Compound	Space group	Case	experiment	Theory	Mean atomic volume [A^3/atom]
BeO	F-43m	-	BeO (P63mc): volume 6.90 Å³/atom (diffraction)	PET-OMAD-S (machine-learned potential)	6.9
CoNi4Si10	C2/m	+0.5% biaxial strain in the (001) plane	-	PBEsol	12.9
InScN2	P3m1	at 3 GPa	-	PBEsol	14.5
α-GeS	-	+3.6% biaxial strain in the (100) plane	unstrained GeS (Pnma): volume 20.48 Å³/atom (diffraction)	r²SCAN+rVV10	22.1
ZnIn2PbO6	P-6m2	-	-	MACE-MPA-0 (machine-learned potential)	13.7
MoRe2O9	P4/mmm	+1% biaxial strain in the (100) plane	-	PBEsol	13.7
PbZrO3	P4mm	-	PbZrO3 (Pbam): volume 14.25 Å³/atom (300 K, diffraction)	PBEsol	14.4
FePdAs	P-62m	-	-	PBE	15.3
Mg3CdO4	Pm-3m	+2% biaxial strain in the (110) plane	-	WC	11.1
Zr2WC3	I4/mmm	-	-	PBE	12.0
PbSbAsO6	P-31c	+2.4% biaxial strain in the (0001) plane	-	MACE-MPA-0 (machine-learned potential)	14.7
PbGe2SiS5	Cm	-	-	PBE	23.0